Calculated properties

According to rev-vdW-DF2, PdSeS (P21/c) (remark: without LO-TO splitting) has an ω_max(Γ) of 408 1/cm.
At the MACE-MPA-0 (machine-learned potential) level, K2FeCoSe4 (C2) (remark: without LO-TO splitting) shows an ω_max(Γ) of 256 1/cm.
At the PBE level, MgCdS2 (P3m1) (remark: without LO-TO splitting) shows an ω_max(Γ) of 316 1/cm.
According to EAM (force field), Fe3CoPt3Ni5 (Pmm2) (remark: without LO-TO splitting) has an ω_max(Γ) of 279 1/cm.
According to PBEsol, NaCuSe (P4/nmm) (uniaxially strained by -1% along [110]) (remark: without LO-TO splitting) has an ω_max(Γ) of 197 1/cm.
According to PBEsol, YScAlN3 (Imm2) (remark: without LO-TO splitting) has an ω_max(Γ) of 604 1/cm.
At the r2SCAN+D3(BJ) level, trigonal Te ((0001)-plane biaxial strain: -1.6%) (remark: without LO-TO splitting) shows an ω_max(Γ) of 136 1/cm. In experiments on unstrained Te (P3221), the highest zone-centre phonon is 141 cm⁻¹ (Raman at room temperature).
At the PET-OMat-S (machine-learned potential) level, InAgCu2 (P-3m1) (remark: without LO-TO splitting) shows an ω_max(Γ) of 194 1/cm.
At the r2SCAN level, ZnAl (R-3m) (remark: without LO-TO splitting) shows an ω_max(Γ) of 289 1/cm.
According to SevenNet-l3i5 (machine-learned potential), Ta3Co3Ge2Si (P-6) (remark: without LO-TO splitting) has an ω_max(Γ) of 381 1/cm.
At the MACE-MPA-0 (machine-learned potential) level, Co3Cu3Sn2 (R-3m) (remark: without LO-TO splitting) shows an ω_max(Γ) of 215 1/cm.
According to MACE-MPA-0 (machine-learned potential), In6AlP7 (I-4m2) (remark: without LO-TO splitting) has an ω_max(Γ) of 384 1/cm.
At the PBE level, rock-salt TiN (Fm-3m) (remark: without LO-TO splitting) shows an ω_max(Γ) of 506 1/cm.
At the MACE-MPA-0 (machine-learned potential) level, La3ScN (Pm-3m) (remark: without LO-TO splitting) shows an ω_max(Γ) of 187 1/cm.
According to PBE, 2H-Ge ((0001)-plane biaxial strain: -2.4%) (remark: without LO-TO splitting) has an ω_max(Γ) of 292 1/cm. When unstrained Ge (4-layer polytype, P63/mmc) is measured, the highest zone-centre phonon is 299 cm⁻¹ (powder, Raman).
At the PET-MAD-S 1.6 (machine-learned potential) level, AlB2-type ZrB2 (P6/mmm) (remark: without LO-TO splitting) shows an ω_max(Γ) of 676 1/cm.